DFT results

PBEsol gives intermetallic TiW in Cmmm (-3% biaxial strain parallel to (001), zero out-of-plane strain) an average nearest-neighbor distance of 2.664 Å, a shortest center-to-vertex distance in the W coordination polyhedron of 2.664 Å and a longest W–X distance (X = first-shell neighbor) of 2.685 Å.

PBE gives InGaAl2S5O in P1 (-1.5% biaxial strain in the (001) plane) a calculated minimum direct band gap of 1.719 eV.

PBE gives AlNbC$_{2}$ (aluminum niobium carbide) in P6$_{3}$mc a compression modulus of 159 GPa.

PBEsol predicts that Na2Hf3Cl8 in R3m (+4.5% biaxial strain in the (11-20) plane) has a calculated electronic band gap of 0.15 eV.

PBEsol predicts that cubic perovskite cesium lead fluoride has a V/N of 22.2 Å3/atom. In experiments on it, the volume is 21.77 Å³/atom (diffraction).

PBEsol gives Si$_{6}$Ge$_{3}$CSn$_{2}$ in P1 ((010) biaxial strain, ε = +2%) a ΔE vs. the undeformed cell of 8.370 meV/atom and an average in-plane stress (tensile positive) of 3.068 GPa.

PBEsol gives Ga$_{3}$NPSb in P3m1 a V/N of 19.5 Å3/atom.

PET-OMat-S+D3(BJ) (machine-learned potential) predicts that BiSbS$_{2}$ in P3m1 ((0001) biaxial strain, ε = +1.2%) has a ΔE vs. the undeformed cell of 1.690 meV/atom and an average in-plane stress (tensile positive) of 0.870 GPa.

PBE gives CoPdOSe in R3m a formation enthalpy of -0.31 eV/atom.

PBE predicts that KFe$_{2}$S$_{6}$ (potassium iron sulfide) in Fd-3m (remark: not the ground state) has a DOS near E$_{F}$ (about ±0.4 eV) of 0.805 states/eV per atom, a spin polarisation of the electronic states near the Fermi level of -31.09 % and a maximum site-projected spin moment of 1.757 μ_B.

PBE predicts that Zr$_{4}$AlN$_{3}$ (zirconium aluminum nitride) in P6$_{3}$/mmc (lattice parameters set to Ti$_{4}$AlN$_{3}$ values) has a DOS near E$_{F}$ (about ±0.4 eV) of 0.220 states/eV per atom.

GW (G0W0 from PBE) gives PbSe in Cmcm a calculated electronic band gap of 1.08 eV. Experiment gives PbSe (halite, Fm-3m) a band gap of 0.27 eV.

PW91 gives intermetallic Hf$_{2}$AgCd in P4mm a DOS near E$_{F}$ (about ±0.2 eV) of 0.388 states/eV per atom and a ⟨v$_{F}$⟩ of 5.285 10⁵ m/s.

PBEsol gives ZrHf$_{2}$GeO$_{8}$ in Pmm2 a formation enthalpy of -3.01 eV/atom.

PW91 predicts that B2 RuSc has a DOS near E$_{F}$ (about ±0.2 eV) of 0.941 states/eV per atom and a ⟨v$_{F}$⟩ of 5.065 10⁵ m/s.

PET-OMat-S (machine-learned potential) predicts that Si4C3Ge in Amm2 (-2% uniaxial strain along [001]) has a V/N of 12.7 Å3/atom.

PBE+D3(BJ) predicts that ReNbS$_{2}$Se$_{2}$ in Cm has a density of 7.398 g/cm³, an average nearest-neighbor distance of 2.444 Å, an a of 12.51 Å, a unit-cell edge length b of 3.241 Å, a cell length c of 5.616 Å and a ∠(a, c) of the conventional cell of 98.75 degrees.

rev-vdW-DF2 gives MoTiS$_{2}$Te$_{2}$ in P-6m2 ((0001) biaxial strain, ε = +1.5%) a strain perpendicular to the (0001) plane of -1.410 %.

PBE+D3(BJ) predicts that diamond-cubic germanium in Fd-3m (remark: doubtful) has a DOS near E$_{F}$ (about ±0.2 eV) of 0.020 states/eV per atom.

PBEsol gives TaTiSiGe in Pmmm a DOS near E$_{F}$ (about ±0.2 eV) of 0.469 states/eV per atom.

PBE gives niobium phosphide in F-43m a density of 4.739 g/cm³, an average nearest-neighbor distance of 2.416 Å, an a of 5.579 Å and a minimum Nb–neighbor distance d$_{min}$ of 2.416 Å. Experimentally, NbP (tetragonal, I41md) has a density of 6.5 g/cm³ (298 K).

SevenNet-0+D3(BJ) (machine-learned potential) predicts that Hf$_{5}$S$_{6}$Se$_{4}$ in P3m1 ((0001) biaxial strain, ε = -2%) has a ΔE vs. the undeformed cell of 8.159 meV/atom and an average in-plane stress (tensile positive) of -2.996 GPa.

r²SCAN+rVV10 gives PtNiGe$_{2}$ (platinum nickel germanide) in Pmn2$_{1}$ ((001) biaxial strain, ε = +0.5%) a calculated electronic band gap of 0.00 eV.

HSE06@PBE gives orthorhombic tridymite (silica) in C222$_{1}$ ((001) biaxial strain, ε = -2.4%) a calculated electronic band gap of 7.40 eV. In experiments on unstrained SiO2 (amorphous, fused silica), the band gap is 8.9 eV.